Compound  Symmetry  Case  Method  Remark  Result  experiment
ordered TaAs$_{0.5}$P$_{0.5}$  #44  -  rSCAN  -  electronic DOS in a window of about ±0.2 eV centered on the Fermi energy 0.123 states/eV per atom  -
hafnium tantalum niobium carbide (Hf$_2$TaNb$_2$C$_5$)  #12  +2.25% shear strain between [100] and [010]  PBEsol  -  electronic DOS in a window of about ±0.2 eV centered on the Fermi energy 0.308 states/eV per atom; strain-induced change in total energy 4.615 meV/atom; shearing stress 5.793 GPa  -
Mn  Im-3m  -  PBE  -  electronic DOS in a window of about ±0.2 eV centered on the Fermi energy 1.981 states/eV per atom; average Fermi velocity 2.935 10⁵ m/s; spin polarisation in the vicinity of the Fermi level 36.50 %; maximum atom-resolved spin moment 0.632 Bohr magnetons  Mn (α-Mn, I-43m): ordered moment = 1.78 μB (for Mn, second of four inequivalent Mn sites)
Hg (mercury)  #191  +0.8% uniaxial strain along [0001]  PBE+D3  doubtful  electronic DOS in a window of about ±0.2 eV centered on the Fermi energy 0.156 states/eV per atom  -
cobalt platinum nickel silicide (CoPt$_2$NiSi$_4$)  #6  -  revPBE  -  electronic DOS in a window of about ±0.2 eV centered on the Fermi energy 0.255 states/eV per atom  -
B1 scandium nitride  -  -1.2% uniaxial strain along [110]  AM05  -  electronic DOS in a window of about ±0.2 eV centered on the Fermi energy 0.031 states/eV per atom; strain-induced change in total energy 2.087 meV/atom; uniaxial tensile stress (negative in compression) -5.001 GPa  -
Ru-Cu-Al compound Ru$_2$CuAl$_6$  #12  +3% shear strain between [010] and [100]  r2SCAN  -  electronic DOS in a window of about ±0.2 eV centered on the Fermi energy 0.188 states/eV per atom; strain-induced change in total energy 5.361 meV/atom; shearing stress 4.178 GPa  -
cobalt palladium silicide (CoPdSi$_2$)  #4  +2.4% uniaxial strain along [100]  r2SCAN  -  electronic DOS in a window of about ±0.2 eV centered on the Fermi energy 0.398 states/eV per atom; strain-induced change in total energy 2.597 meV/atom; uniaxial tensile stress (negative in compression) 2.603 GPa  -
Cr$_2$Te$_3$ (chromium(III) telluride)  #148  -  WC  -  electronic DOS in a window of about ±0.2 eV centered on the Fermi energy 0.286 states/eV per atom; spin polarisation in the vicinity of the Fermi level 49.41 %; maximum atom-resolved spin moment 2.667 Bohr magnetons  Cr2Te3 (P-31c): ordered moment = 2.78 μB (for Cr, the largest of three Cr sites, by neutron scattering, on a single crystal)
TaMoC2  R-3m  -  PBE  -  electronic DOS in a window of about ±0.2 eV centered on the Fermi energy 0.442 states/eV per atom; average Fermi velocity 5.791 10⁵ m/s  -
CLi$_6$Se  #187  -  PBE  -  electronic DOS in a window of about ±0.2 eV centered on the Fermi energy 0.105 states/eV per atom  -
TiAl  P-6m2  -3% biaxial strain in the (0001) plane  LDA  -  electronic DOS in a window of about ±0.2 eV centered on the Fermi energy 1.016 states/eV per atom; average Fermi velocity 3.386 10⁵ m/s; direction-averaged in-plane stress σ$_{ip}$ (positive for tension) -8.013 GPa  -